DFT results

PBEsol predicts that Pd3In [R-3m] has an atomic volume of 15.6 Å3/atom.

DD-RSH-CAM predicts that Al₂BGaN₄ [I4̄, #82] ((001)-plane biaxial strain: -2%) has a calculated Eg^dir of 5.150 eV.

MACE-MPA-0 (machine-learned potential) predicts that AgRbSeTe₂ [C2/c, #15] has an atomic volume of 34.2 Å3/atom.

PBEsol predicts that ε-Fe2N-type divanadium carbide has a bulk resistivity at room temperature of 33.1 uOhm cm.

GW (G0W0@PBE) predicts that NNbO₂Sr [P4mm, #99] (under +3% shear between [100] and [001]) has a calculated bandgap of 2.92 eV. When unstrained NNbO2Sr (alloy, I4/mcm) is measured, the band gap is 1.9 eV (optical absorption edge).

HSE06+D3(BJ) gives C₂H₃AgClN [P2₁/m, #11] an atomic volume of 13.7 Å3/atom.

LDA gives NaAlAsH [P63mc] (remark: doubtful: it includes the strain energy of another functional's geometry) a formation energy from the elements of -0.47 eV atom⁻¹.

LDA predicts that As₃PTe₆ [Cm, #8] (remark: doubtful: it includes the strain energy of another functional's geometry) has a formation energy from the elements of 0.04 eV atom⁻¹.

r2SCAN gives BrC₂CsN₂ [R3̄m, #166] (remark: doubtful) a harmonic mean of the directional hole effective masses of 3.939 m_0.

r2SCAN+D3(BJ) predicts that vanadium disulfide [R3m, #160] has a min. optical phonon freq. at Γ (imag. as negative) of 216.7 cm^-1.

LDA gives Cu₃Mo₄Pt [Fmm2, #42] a near-Fermi-level density of states (DOS, window half-width ≈ 0.2 eV) of 0.711 states/eV per atom.

HSE06 predicts that CrMo₃TaZr [R3m, #160] has a formation energy from the elements of 0.13 eV atom⁻¹.